Computed values

DFT-LDA run on Zn2NiRh (P4/mmm, No. 123) finished: lowest optical phonon at the zone centre (negative if imaginary) = 88.09 cm⁻¹
PET-OMAD-S (machine-learned potential) run on NaMg2InSe4 (I-42m) finished: elastic constant C44 = 15.85 GPa, Poisson's ratio (Hill average) = 0.380, longitudinal speed of sound in a polycrystal = 3.726 km/s, transverse speed of sound in a polycrystal = 1.637 km/s, elastic Debye temperature = 181.0 K
HSE06 hybrid DFT run on TaNbAl4 (F-43m), on the lattice of ZrNbAl4 finished: computed band gap = 0.00 eV
PET-OMat-S (machine-learned potential) run on Al3PdZr2 (R-3m, No. 166) finished: elastic constant C44 = 73.06 GPa, Poisson's ratio (Hill average) = 0.244, longitudinal speed of sound in a polycrystal = 6.117 km/s, transverse speed of sound in a polycrystal = 3.560 km/s, elastic Debye temperature = 452.9 K
GGA-PBEsol run on CuTa (P-6m2, No. 187) finished: density of states within about 0.2 eV of the Fermi level = 0.611 states/eV per atom, mean Fermi velocity = 4.835 10⁵ m/s, shear modulus (Hill average) = 56.30 GPa, Young's modulus (Hill average) = 152.7 GPa, elastic constant C11 = 262.3 GPa, elastic constant C12 = 187.6 GPa
GFN1-xTB (tight binding) run on Al2PAs (P3m1, No. 156), [0001] axis strained uniaxially by +3% finished: energy relative to the unstrained cell = 7.133 meV/atom, uniaxial stress, positive in tension = 3.529 GPa
LDA+U run on NbGdO4 (I41/amd, No. 141) finished: computed band gap = 3.96 eV [experiment: NbGdO4 (monoclinic fergusonite, C2/c): band gap = 4.93 eV (powder, UV-vis diffuse reflectance)]
HSE06 hybrid DFT run on Pb3Ge7 (R3m, No. 160) finished: density of states within about 0.2 eV of the Fermi level = 0.235 states/eV per atom
evGW0@r2SCAN run on Cd2BeTe3 (P3m1, No. 156), -2.4% biaxial strain parallel to (0001) finished: computed smallest direct gap = 1.999 eV
GGA-PBEsol run on Zn2Ga3AlO8 (R-3m), -1.5% biaxial strain in the (0001) plane finished: volume = 9.9 Å³/atom
GGA-PBEsol run on SbInF6 (R-3, No. 148) finished: shear modulus (Hill average) = 13.06 GPa, Young's modulus (Hill average) = 25.96 GPa, elastic constant C11 = 24.04 GPa, elastic constant C12 = -10.89 GPa, elastic constant C13 = 8.57 GPa
SOGGA11 run on Li2KCs3P2 (Pm, No. 6) finished: electron effective mass = 0.44 m_e
DFT-LDA run on AlGaIn2N4 (I-4, No. 82) (remark: doubtful: it includes the strain energy of another functional's geometry) finished: formation energy = -0.70 eV/atom
HSE06 hybrid DFT run on wurtzite MgTe, [11-20], [1-100] shear strain component = +4.5% finished: computed smallest direct gap = 3.190 eV [experiment: unstrained MgTe (β, wurtzite, P63mc): band gap = 3.49 eV (direct)]
r2SCAN+D3(BJ) run on LiH2N (P-421m, No. 113) finished: lattice constant a = 3.566 Å, density = 1.318 g/cm³, mean distance to the nearest neighbour = 1.283 Å [experiment: LiH2N (I-4): density = 1.18 g/cm³ (given as specific gravity)]
PBEsol+DMFT run on VGeP (I4mm, No. 107) finished: largest lasting moment of a d shell in the paramagnet = 0.157 μB, largest instantaneous moment of a d shell = 1.832 μB, mass enhancement of the quasiparticles = 1.198
GGA-PBEsol run on TaLaAs (P4/nmm, No. 129) finished: volume = 22.1 Å³/atom
r2SCAN meta-GGA run on zinc-blende MnN (F-43m) finished: formation energy = -0.25 eV/atom
rigid-ion Morse (force field) run on CaIrO3-type MgGeO3, +2% biaxial strain parallel to (010) finished: energy relative to the unstrained cell = 11.18 meV/atom, mean in-plane stress, positive in tension = 9.200 GPa
GGA-PBEsol run on Co2Fe3 (Fmmm, No. 69) finished: magnetic moment = 2.20 μB/atom
r2SCAN+SOC run on Zr2NbCN2 (I4mm, No. 107), lattice fixed to that of HfZr2CN2 finished: density of states within about 0.2 eV of the Fermi level = 0.319 states/eV per atom
HSE12s run on Y2ZrN3 (P-3m1), at 12 GPa finished: volume = 12.7 Å³/atom
DFT-LDA run on In2Al2NPAs2 (Amm2, No. 38) (remark: doubtful: it includes the strain energy of another functional's geometry) finished: energy of mixing from Al4NPAs2 and In4NPAs2 in the Amm2 structure = -19.36 meV/atom
PET-OMAD-S+D3(BJ) (machine-learned potential) run on In6P2As3Sb (Pmm2, No. 25) finished: shear modulus (Hill average) = 24.49 GPa, Young's modulus (Hill average) = 64.56 GPa, Poisson's ratio (Hill average) = 0.318, Vickers hardness (empirical estimate) = 3.698 GPa, longitudinal speed of sound in a polycrystal = 4.061 km/s, transverse speed of sound in a polycrystal = 2.098 km/s
GGA-PBEsol run on Bi2ScS4Br (C2/m, No. 12) (remark: doubtful: it relaxed to a cell whose proportions differ from the given one's by over 8%) finished: lowest optical phonon at the zone centre (negative if imaginary) = 43.54 cm⁻¹
optB86b-vdW run on ZnNb2Sc (P4/mmm, No. 123) finished: formation energy = 0.00 eV/atom
GAM run on NaInH4 (Cmcm) (remark: doubtful: it relaxed to a cell whose proportions differ from the given one's by over 8%; without LO-TO splitting) finished: highest zone-center phonon = 1654 cm-1
HISS run on KYSSe (R3m) finished: computed smallest direct gap = 4.217 eV, hole mass (harmonic mean over directions) = 0.540 m_e, shear modulus (Hill average) = 28.38 GPa, Young's modulus (Hill average) = 69.98 GPa, elastic constant C11 = 92.17 GPa, elastic constant C12 = 24.63 GPa
rVV10 run on V2TiS3Se3 (P3m1, No. 156) finished: bulk modulus = 38 GPa
r2SCAN+SOC run on B4NP2Sb (P3m1, No. 156) finished: density of states within about 0.2 eV of the Fermi level = 0.107 states/eV per atom
GGA-PBEsol run on AlZnLa (C2/m, No. 12) finished: volume = 22.4 Å³/atom
rVV10 run on NiGe (P4/nmm, No. 129) finished: lowest optical phonon at the zone centre (negative if imaginary) = 107.5 cm⁻¹